compound & space group & system & functional & remark & result & experiment \\
\hline
Au₄Cu & #166 & - & DFT-PBE & - & theoretical band-gap energy 0.0 eV & - \\
MgZnSc4O8 & F-43m & -1.2% uniaxial strain along [001] & rigid-ion Morse (force field) & - & strain energy 0.836 meV/atom; longitudinal stress in uniaxial tension (+) or compression (−) -1.841 GPa & - \\
Mg₄N₈Si₂SnZr & #1 & - & PET-OMat-S (machine-learned potential) & - & modulus of rigidity (Hill average) 75.73 GPa; E_VRH 192.3 GPa; polycrystalline Poisson's ratio ν (Hill average) 0.269; longitudinal wave velocity of the polycrystalline aggregate 7.814 km/s; speed of sound (shear waves, polycrystal) 4.391 km/s; elastic Debye temperature θD 625.8 K & - \\
CaP₂Zn₂ & #164 & under biaxial strain of -1.5% in the (101̄0) plane & MACE-MPA-0+D3(BJ) (machine-learned potential) & - & strain energy 4.070 meV/atom; mean in-plane stress σ∥ (positive = tensile) -2.381 GPa & - \\
AlCoMnNb & #216 & - & DFT (LDA) & without LO-TO splitting & highest phonon wavenumber at q = 0 (without LO–TO splitting) 342 cm⁻¹ & - \\
fluorite thoria & - & +2% biaxial strain in (001), no Poisson relaxation & DFT-r2SCAN & - & theoretical band-gap energy 4.8 eV & unstrained ThO2 (fluorite (cubic), Fm-3m): band gap 5.4 eV (single crystal, spectroscopic ellipsometry) \\
Cl₆SbTl₃ & #225 & external pressure of 3 GPa & DFT-PBE & - & theoretical direct gap Eg,dir 0.777 eV & - \\
AgF₆Li₂ & #136 & - & SevenNet-0 (machine-learned potential) & - & E_form -1.8 eV per atom & - \\
NiAl & P-6m2 & - & DFT-PBEsol & - & density of states within about 0.2 eV of the Fermi energy 0.378 states/eV per atom; ⟨vF⟩ 6.231 10⁵ m/s; directionally averaged bare plasma frequency 6.208 eV; bare in-plane plasma frequency ωp,ab 4.880 eV; ħω_p,c 8.246 eV; orientation-averaged ρλ product 9.967 10⁻¹⁶ Ω m² & - \\
GePbSn & #44 & - & DFT-r2SCAN & - & density of states within about 0.2 eV of the Fermi energy 0.119 states/eV per atom & - \\
LiNbS₂ & #164 & - & DFT-PBEsol & - & E_form -1.1 eV per atom & - \\
NiPtGeSi & Pmn21 & - & DFT-r2SCAN & - & mean atomic volume 14 Å^3/atom & - \\